Calculated properties

We ran r²SCAN on NaMnBi (space group P4/nmm) and found that its m_h* along the lightest direction is 0.34 m₀, its effective hole mass m_h* along the direction of largest mass is 3.59 m₀, its hole DOS mass is 2.23 m₀, its energy separation to the next band at the valence band maximum is 0.00 eV, its minimum VB1–VB2 splitting over states near the VBM is 0.00 eV and its magnitude of the exchange splitting of the valence band edge is 0.00 eV.
When RbHfS2 (space group P6_3/mmc) is calculated with r2SCAN+rVV10, for the best-conducting or the mean polarisation, the interband onset energy (interband ε₂ = 1, best-conducting or average polarisation) is 2.38 eV and the lowest plasmon energy for the electric field along the most conductive direction or averaged over directions is 1.84 eV.
When Co3Cu2Be2Ga2 (space group I4/mmm) is calculated with r²SCAN, the D_calc is 8.11 g/cm3, the atomisation energy per atom is 4.07 eV per atom and the total density of states (TDOS) at E_F is 0.21 per eV per atom.
We ran r²SCAN on Ca5Al2Sb6 (space group Pbam) and found that its electronic dielectric constant is 11.68, its lowest zone-center optical phonon frequency is 38 cm⁻¹ and its maximum zone-center phonon frequency with LO-TO splitting is 312 cm⁻¹.
When WMo2Se4S2 (space group P3m1) is calculated with HSE, the calculated direct band gap is 0.94 eV.
As measured, BaZrO3 (cubic, Pm-3m) has a density of 6.26 g/cm³ (theoretical density). When BaZrO3 (space group Imma) is calculated with r²SCAN, the D_calc is 6.18 g/cm3, the ΔE vs. competing phases is -52 meV/atom and the atomisation energy per atom is 6.85 eV per atom.
When YPdCu4 (space group F-43m) is calculated with isotropic Eliashberg theory in PBEsol, the T_c (isotropic Migdal–Eliashberg) is 0.0 K.
We ran r²SCAN on SrUON2 (space group Imma) and found that its electronic dielectric constant is 8.56, its wavenumber of the softest optical phonon is -271 cm⁻¹ and its maximum zone-center phonon frequency with LO-TO splitting is 818 cm⁻¹.
We ran r²SCAN on LiHgBi (space group F-43m) and found that its net spin moment is 0.0 μB/atom.
Experimentally, BaSiN2 (Cmce) has a volume of 15.09 Å³/atom (150 K, diffraction). When BaSiN2 (space group C2/c) is calculated with r²SCAN, the average volume per atom is 16 Å³ per atom.
When NaLiS (space group P4/nmm) is calculated with a fit to the RPA's screening (on r2SCAN's bands), the range-separation parameter μ is 1.18 Å⁻¹.
We ran r²SCAN on LiMgHfH5 (space group R3m) and found that its E_f is -0.4 eV per atom.
We ran GGA-PBEsol on KCu2Te2 (space group I4/mmm) and found that its average volume per atom is 25 Å³ per atom.
When BaCaTi2O6 (space group Amm2) (NM calculation) is calculated with r2SCAN+rVV10, the D_calc is 4.93 g/cm3 and the atomisation energy per atom is 6.60 eV per atom.
We ran LDA on RhAu3Cd4 (space group P4/mmm) and found that its D_calc is 13.91 g/cm3 and its total density of states (TDOS) at E_F is 0.30 per eV per atom.
When NiB (space group Cmcm) is calculated with r2SCAN+rVV10, the net spin moment is 0.0 μB/atom.
When KNO (space group C2/c) is calculated with r²SCAN, the net spin moment is 0.0 μB/atom.
We ran r²SCAN on FeSc2Te2 (space group I-42d) (NM calculation) and found that its E_f is -0.8 eV per atom.
When cadmium hydroxychloride (Cd(OH)Cl) (space group P6_3mc) is calculated with r2SCAN+D4, the D_calc is 4.61 g/cm3 and the ΔE vs. competing phases is -32 meV/atom.
When RbScO2 (space group P6_3/mmc) is calculated with HSE, the calculated bandgap energy is 5.1 eV.
When La2Cu (space group Pnma) is calculated with r²SCAN, the D_calc is 6.66 g/cm3, the ΔE vs. competing phases is -7 meV/atom, the atomisation energy per atom is 4.03 eV per atom and the total density of states (TDOS) at E_F is 0.79 per eV per atom.
When NaSn5 (space group Pmmm) is calculated with r²SCAN, the D_calc is 6.36 g/cm3, the ΔE vs. competing phases is 94 meV/atom, the atomisation energy per atom is 2.90 eV per atom and the total density of states (TDOS) at E_F is 0.41 per eV per atom.
As measured, PdTe2 (P-3m1) has a formation enthalpy of -75.75 kJ/mol (298.15 K, solution calorimetry). When CdI2-type palladium ditelluride is calculated with r2SCAN+rVV10, the E_f is -0.3 eV per atom.
When Ga2Al4O9 (space group C2/c) is calculated with r²SCAN, the average volume per atom is 9 Å³ per atom.